Compound; Symmetry; Case; Theory; Remark; Result; observed
Al2NCl; -; sheet; HSE06@PBE; -; calculated E_g (direct) 3.542 eV; -
V3Sm4B6; #166; -; PBE; -; V/N 14.8 Å³ per atom; -
ordered In0.75Ga0.25P0.25Sb0.5As0.25; #25; -3% uniaxial strain along [001], other dimensions held; PBEsol; -; "E_strain 6.572 meV atom⁻¹; axial stress under uniaxial loading (tensile positive) -2.386 GPa"; -
Li2AsPS6; #8; +2% biaxial strain in the (100) plane; PET-OMat-S+D3(BJ) (machine-learned potential); -; "E_strain 2.121 meV atom⁻¹; mean biaxial stress (tension positive) 0.849 GPa"; -
TiAl; P4/nmm; -; PBEsol; -; "density ρ 3.867 g/cm3; average nearest-neighbor distance ⟨d_NN⟩ 2.752 Å; unit-cell edge length a 2.927 Å; unit-cell parameter c 7.501 Å; Al-site bond length averaged over the 9 nearest neighbours 2.787 Å"; TiAl (P4/mmm): density = 3833 kg/m³ (alloy with 0.5% Cr)
ordered Ga0.75Al0.25As0.75Sb0.25; #156; -; PET-OMat-S (machine-learned potential); without LO-TO splitting; ω_max(Γ) 346 cm^-1; -
PbCdSe2; #123; -; r2SCAN+rVV10; doubtful: it includes the strain energy of another functional's geometry; ΔH_f -0.60 eV/atom; -
AlW2Ti2C3; #156; -1% uniaxial strain along [0001]; PET-OMAD-S (machine-learned potential); -; V/N 11.7 Å³ per atom; -
Mo2WTaC4; #187; -1.5% uniaxial strain along [1-100]; PBEsol; -; "density of states within about 0.2 eV of the Fermi energy 0.306 states/eV per atom; E_strain 1.175 meV atom⁻¹; axial stress under uniaxial loading (tensile positive) -1.961 GPa"; -
A15 V3Si; #223; -; PET-OMat-S (machine-learned potential); without LO-TO splitting; ω_max(Γ) 337 cm^-1; -
NiCo2FeB4; #38; -; PET-OMat-S (machine-learned potential); -; ΔH_f -0.33 eV/atom; -
PbCsI2Br; #123; -; LDA; -; calculated E_g 0.99 eV; -
GeCO4; #216; -; PBE+U; -; "polycrystalline longitudinal sound velocity 8.037 km/s; transverse acoustic velocity v_T in polycrystalline form 2.446 km/s; Debye temperature (elastic) 332.3 K"; -
hcp Hf; P63/mmc; +1.5% biaxial strain in the (10-10) plane, other dimensions held; LDA; -; "density of states within about 0.2 eV of the Fermi energy 0.848 states/eV per atom; mean Fermi velocity ⟨v_F⟩ 3.744 10⁵ m/s"; -
PtTiSi2; #31; +1% biaxial strain in the (001) plane; PET-MAD-S 1.6 (machine-learned potential); -; "E_strain 2.357 meV atom⁻¹; mean biaxial stress (tension positive) 2.398 GPa"; -
HfSSe; #11; -; LDA; without LO-TO splitting; ω_max(Γ) 319 cm^-1; -
ZnGeN2; #156; +2.4% biaxial strain in the (10-10) plane; PET-OMAD-S+D3(BJ) (machine-learned potential); -; "E_strain 11.89 meV atom⁻¹; mean biaxial stress (tension positive) 7.033 GPa"; -
NbN; #225; -; PBE; -; "unit-cell edge length a 4.421 Å; density ρ 8.219 g/cm3; average nearest-neighbor distance ⟨d_NN⟩ 2.210 Å; min. NN distance for Nb 2.210 Å"; a = 4.42 Å (rock salt), density = 8.43 g/cm³ (B1 (NaCl))
ordered Ba0.5Ca0.5ZrO3; #123; on the lattice of BaSrZr2O6; PBEsol; -; electron effective mass 0.50 m_0; -
L21 GaMnNi2; -; -0.75% uniaxial strain along [111]; PBE; -; "density of states within about 0.2 eV of the Fermi energy 0.675 states/eV per atom; mean Fermi velocity ⟨v_F⟩ 4.230 10⁵ m/s; DOS spin polarization near E_F -33.08 %; largest local magnetic moment (spin contribution) 3.204 μB"; unstrained GaMnNi2 (Fm-3m): ordered moment = 3.05 μB (for Mn, 220 K, powder neutron diffraction)
WMo; R-3m; -; PBE; doubtful: the k-mesh, or the interpolation on it, may be too coarse; "density of states within about 0.2 eV of the Fermi energy 0.791 states/eV per atom; mean Fermi velocity ⟨v_F⟩ 6.549 10⁵ m/s"; -
PbSi3C2Ge2; P3m1; at 2 GPa; rev-vdW-DF2; -; relative volume variation -2.506 %; -
Ga2PbO4; #9; -; PBE; -; V/N 16.0 Å³ per atom; Ga2PbO4 (P1): volume = 15.07 Å³/atom (diffraction)
ordered Hf0.5Ti0.5OsAs; #38; +1% biaxial strain in the (100) plane; LDA; doubtful: the average over energy may be far from the value at the Fermi level itself, and can even change the other way; density of states within about 0.4 eV of the Fermi energy 0.595 states/eV per atom; -
T′-CuLa2O4; -; +1.5% uniaxial strain along [100]; LAK; doubtful; density of states within about 0.2 eV of the Fermi energy 0.106 states/eV per atom; -
Ti2S3Se; -; sheet, +2% uniaxial strain along a shortest lattice vector; PBE; doubtful; electron affinity (EA) 5.92 eV; -
ordered Cd0.5Zn2.5Sb2; #111; -; PBEsol; doubtful; density of states within about 0.2 eV of the Fermi energy 0.264 states/eV per atom; -
delta1-MoN; -; +3% biaxial strain in the (0001) plane; PBE; -; V/N 10.7 Å³ per atom; unstrained MoN (P63mc): volume = 10.01 Å³/atom (diffraction)
TiSiO4; #65; -1% biaxial strain in the (001) plane; r²SCAN; -; calculated E_g 1.50 eV; -
FeSrO2; #123; spins alternating (001) planes; WC; -; magnetic moment 0.00 μB/atom; -
TaScLi2; #25; -; PBEsol; -; mean Fermi velocity ⟨v_F⟩ 3.219 10⁵ m/s; -
1T-TiTe2; -; -; optB88-vdW; -; "density of states within about 0.2 eV of the Fermi energy 0.464 states/eV per atom; mean Fermi velocity ⟨v_F⟩ 4.511 10⁵ m/s"; -